DFT results

crystal & symmetry & system & method & remark & result & experiment \\
\hline
H$_4$MnPO$_5$F & P$\bar{1}$ & neutral H monovacancy (VH) (site 3 of 4), simulation box of 24 atoms & N12-SX & - & calculated energy gap between occupied and unoccupied states 2.366 eV; total spin moment m$_s$ of the cell 9 μ_B; largest atomic spin magnetic moment 4.568 μ_B & - \\
MgSc3Ir2 & P4/mmm & (110) surface, 8.8 Å film & DFT (PBEsol) & doubtful & density of states within about 0.2 eV of the Fermi energy 0.842 states/eV per atom & - \\
Ba$_3$Al$_2$Ge$_4$(0 1 0) & C2/m & 8.7 Å thick & hybrid DFT (HSE06) & doubtful & E$_{vac}$ − E$_{CBM}$ 2.94 eV & - \\
WPt$_5$ & Cmmm & neutral Pt monovacancy (VPt) (site 1 of 3), 36-atom simulation cell, Pt-rich chemical potentials & r2SCAN+SOC & doubtful: it includes the strain energy of another functional's geometry & formation enthalpy 0.82 eV & - \\
Sc$_3$Ru$_2$IrAl$_3$ & P$\bar{6}$2m & - & rSCAN & - & density of states within about 0.4 eV of the Fermi energy 0.634 states/eV per atom & - \\
HfIrAl$_2$(0 1 0) & Cmcm & 9.6 Å thick & DFT (PBEsol) & - & γ$_{surf}$ 2.01 J/m² & - \\
TaCu$_2$(11$\bar{2}$0) & P6/mmm & 4.2 Å thick & hybrid DFT (HSE06) & doubtful: it includes the strain energy of another functional's geometry & γ$_{surf}$ 2.06 J/m² & - \\
MnPd$_2$Pt$_2$Zn$_3$ & Pmmm & - & DFT (PBEsol) & - & net magnetic moment μ 0.57 μB per atom & - \\
ZrNbTe$_4$ & P$\bar{3}$m1 & neutral Zr monovacancy (VZr), simulation box of 24 atoms & HSE06+D3(BJ) & - & density of states within about 0.4 eV of the Fermi energy 0.550 states/eV per atom & - \\
CuHgO2 & C2/m & (010) surface, 4.5 Å film & hybrid DFT (HSE06) & doubtful: it includes the strain energy of another functional's geometry & γ$_{surf}$ 1.43 J/m² & - \\
hexagonal Sb$_2$Te & - & substitutional Be on the Sb site (BeSb) (site 1 of 3), site fraction 1/24 & HSEsol & - & density of states within about 0.4 eV of the Fermi energy 0.123 states/eV per atom & - \\
Y$_2$GaSi$_2$ & Immm & - & r2SCAN+D3(BJ) & - & volume 20.1 Å3/atom & - \\
scheelite ScVO$_4$(0 0 1) & - & 7.9 Å thick & HISS & - & calculated VBM–CBM gap 4.75 eV & bulk ScVO4 (I41/amd): optical gap = 3.49 eV (77 K, lowest band of the luminescence excitation spectrum) \\
Ir4Rh2Co2Al7Ga & Cm & middle pair & PET-OMAD-S (machine-learned potential) & doubtful: the cell, or its vacuum, may be too small for this result & pair interaction energy (negative = attractive) 0.023 eV & - \\
Y6PSe3S2 & C2/m & neutral N interstitial, 36-atom cell & rev-vdW-DF2 & - & density of states within about 0.4 eV of the Fermi energy 0.327 states/eV per atom & - \\
TiMo$_7$ & R$\bar{3}$m & neutral Mo monovacancy (VMo) (site 3 of 3), 32-atom simulation cell, Ti-rich chemical potentials & WC & doubtful: it includes the strain energy of another functional's geometry & formation enthalpy 3.92 eV & - \\
Mo$_3$Rh & Pm$\bar{3}$n & - & MS2 & - & density of states within about 0.4 eV of the Fermi energy 1.167 states/eV per atom & - \\
ZrTi2Se6 & C2/m & sheet, 1 layer & r2SCAN+D3(BJ) & - & average nearest-neighbour interatomic distance 2.566 angstrom; thickness t measured between outermost atomic centres 3.143 angstrom; cell length a 3.637 angstrom; lattice parameter b 18.86 angstrom & - \\
AuCoS2 & R-3m & Mn substituting for Co, 1 in 7 & MN15 & - & calculated largest E$_g$ near the Fermi energy 2.277 eV; calculated energy gap between occupied and unoccupied states 2.277 eV; total spin moment m$_s$ of the cell 4 μ_B; largest atomic spin magnetic moment 3.768 μ_B & - \\
hexagonal ZrO & - & substitutional Pt on the Zr site (PtZr) (3-fold site), 5.56% Pt doping & TASK & - & density of states within about 0.4 eV of the Fermi energy 0.118 states/eV per atom & - \\
HfNbTi2O8 & Pmm2 & F substituting for O (site 8 of 8), 1 in 16 & SevenNet-l3i5 (machine-learned potential) & - & substitutional energy -0.14 eV & - \\
LaIrSn$_3$(1 0 0) & I4mm & 9.5 Å thick & hybrid DFT (HSE06) & - & electron work function 4.17 eV & - \\
Ca$_3$MgIn$_4$(1 1 0) & P4/mmm & 5.3 Å thick & hybrid DFT (HSE06) & doubtful: the cells may differ in a second way, such as a distortion that only some of them made, so their differences needn't come from the stated change & density of states within about 0.2 eV of the Fermi energy 0.407 states/eV per atom & - \\
Ga$_2$Ti$_2$O$_7$(0 1 0) & P2$_1$/c & 9.8 Å thick & r2SCAN+D3(BJ)-ATM & - & γ$_{surf}$ 1.10 J/m² & - \\
Pb$_3$SSe$_2$(0 1 0) & P2$_1$/m & 4.3 Å thick & hybrid DFT (HSE06) & - & E$_{vac}$ − E$_{VBM}$ 5.20 eV & - \\
CsNa$_2$CuS$_2$ & I4/mmm & - & DFT (PBEsol) & doubtful: the cell is unstable against strain in DFT & elastic stiffness constant C$_{11}$ 41.48 GPa; elastic stiffness constant C$_{12}$ 10.07 GPa; elastic stiffness constant C$_{13}$ 22.31 GPa; elastic stiffness constant C$_{33}$ 42.62 GPa; elastic stiffness constant C$_{44}$ -3.90 GPa & - \\
ZrAlMoN3 & I4mm & (110) surface, 8.6 Å film & DFT (PBEsol) & - & electron work function 3.08 eV & - \\
Mg2Ac4Ni2O11N & Pm & close pair & hybrid DFT (HSE06) & doubtful & calculated largest E$_g$ near the Fermi energy 1.453 eV & - \\
TaRhCuGa & F$\bar{4}$3m & - & DFT (PBEsol) & - & min. optical phonon freq. at Γ (imag. as negative) 121.9 cm^-1 & - \\
Y$_6$AuSe$_5$(0 1 0) & C2/m & 6.1 Å thick & hybrid DFT (HSE06) & - & density of states within about 0.2 eV of the Fermi energy 0.579 states/eV per atom & - \\
InSn3 & P63/mmc & (0001) surface, 8.2 Å film & optPBE-vdW & doubtful: it includes the strain energy of another functional's geometry & γ$_{surf}$ 0.46 J/m² & - \\
Ta$_2$Ru$_3$IrAl$_2$ & P4mm & neutral antisite Ta on the Al sublattice (TaAl) (next to 8 Ru), vs. pure elements, 32 atoms/cell & PET-OMat-S (machine-learned potential) & - & formation enthalpy 1.49 eV & - \\